Q: What does PET-OMat-S (machine-learned potential) give for MnFeCoPd [P4mm] (remark: doubtful: it relaxed to a cell whose proportions differ from the given one's by over 8%)?
A: The B0 is 129 GPa.

Q: What does HISS+SOC give for the (100) surface plane of BaInGa₂Ge [C2, #5] (7.2 Å film)?
A: The calculated Eg is 0.00 eV.

Task: estimate the DFT (PBEsol) result for Ti₄In₉Hg [Pm, #6] (far pair) (remark: doubtful: the reference from which the result counts may be unsound).
Answer: pairwise interaction energy ΔE_int (positive = repulsive) 0.020 eV

Q: What does r2SCAN meta-GGA give for the neutral yttrium self-interstitial in YCuIn₅ [P4/mmm, #123] (28-atom cell)?
A: The density of states within about 0.4 eV of the Fermi energy is 0.364 states/eV per atom.

Task: estimate the vdW-DF3-opt2 result for CaPt₂B₂C [I4/mmm, #139].
Answer: density of states within about 0.4 eV of the Fermi energy 0.172 states/eV per atom

Q: What does rev-vdW-DF2 give for Pd₄Te [P4̄2₁c, #114]?
A: The mean atomic volume is 17.2 Å³ per atom.

Q: What does r2SCAN+SOC give for ScPdAuAg [I4̄m2, #119]?
A: The density of states within about 0.4 eV of the Fermi energy is 0.389 states/eV per atom.

Q: What does r2SCAN+SOC give for the (100) surface of CaLaZn [I4mm] (9.0 Å film)?
A: The calculated Eg is 0.00 eV.

Q: What does rev-vdW-DF2 give for Bi5AsSb2Se4Te8 [Pm]?
A: The heat of formation is -0.20 eV/atom.

Task: estimate the r2SCAN+rVV10 result for the (101̄0) surface plane of Al₅Si [P6̄2m, #189] (16.9 Å film).
Answer: density of states within about 0.2 eV of the Fermi energy 0.394 states/eV per atom

Q: What does r2SCAN meta-GGA give for the (112̄0) surface plane of HgP₂ [Cm, #8] (6.7 Å film)?
A: The surface formation energy is 0.41 J/m2.

Q: What does optB88-vdW give for the (100) surface plane of Lu₂Ni₂In [P4/mbm, #127] (3.6 Å film) (remark: doubtful: it includes the strain energy of another functional's geometry)?
A: The surface formation energy is 1.45 J/m2.

Q: What does HSE06 hybrid DFT give for a thin (100)-oriented layer of Fe₇Ni₃ (about 13 Å thick ({110} on the underlying cubic axes), with Co for the outermost Fe)?
A: The calculated Eg is 0.00 eV.

Task: estimate the HSE06 hybrid DFT result for the (101̄0) surface plane of C14 TiCr₂ (12.5 Å film).
Answer: E_vac − EF 3.88 eV

Q: What does MACE-MPA-0 (machine-learned potential) give for the (001) surface plane of Mo₂IrNiGe₂ [P4̄m2, #115] (18.9 Å film)?
A: The surface formation energy is 1.82 J/m2.

Q: What does SCAN give for neutral tellurium on the tungsten site (site 2 of 2) in W₂CrSe₄Te₂ [P3m1, #156] (36-atom cell, from the pure elements) (remark: doubtful: it includes the strain energy of another functional's geometry)?
A: The formation enthalpy is 4.18 eV.

Task: estimate the HSE06 hybrid DFT result for AuAg₅Te₈ [I4̄, #82].
Answer: calculated maximum gap around the Fermi energy 0.377 eV and calculated energy gap between occupied and unoccupied states 0.377 eV

Task: estimate the MACE-MPA-0 (machine-learned potential) result for neutral selenium on the sulfur site (site 3 of 7) in Cd₇HgS₇Se [R3m, #160] (48-atom cell, from the pure elements).
Answer: formation enthalpy 0.02 eV

Q: What does MACE-MPA-0 (machine-learned potential) give for Fe₂CoPd₈ [C2/m, #12]?
A: The mean atomic volume is 14.6 Å³ per atom.

Task: estimate the HSE06 hybrid DFT result for a neutral Se interstitial in PbCd3Se2Te2 [Pm] (32-atom cell).
Answer: calculated maximum gap around the Fermi energy 1.733 eV and calculated energy gap between occupied and unoccupied states 1.733 eV

Q: What does DFT (PBEsol) give for the (110) surface plane of CaMg₂Y₃ [P4/mmm, #123] (5.3 Å film)?
A: The E_vac − EF is 3.24 eV.

Measurements on undoped Li3TaO4 (C2/c) find a smallest direct gap of 4.85 eV (diffuse reflectance).
Task: estimate the r2SCAN meta-GGA result for a palladium dopant on a lithium site (site 1 of 3) in β-lithium orthotantalate (1 in 12) (remark: doubtful).
Answer: calculated maximum gap around the Fermi energy 1.048 eV

Q: What does r2SCAN+D3(BJ) give for a neutral missing germanium atom (site 1 of 2) in ZrTiGe₄O₁₂ [C2, #5] (36-atom cell)?
A: The net spin magnetic moment per cell is 2 μ_B and the maximum spin magnetic moment on a single atom is 0.531 μ_B.

Task: estimate the r2SCAN meta-GGA result for a neutral missing antimony atom in Sr₄Sb₃ [I4̄3d, #220] (28-atom cell).
Answer: density of states within about 0.4 eV of the Fermi energy 0.448 states/eV per atom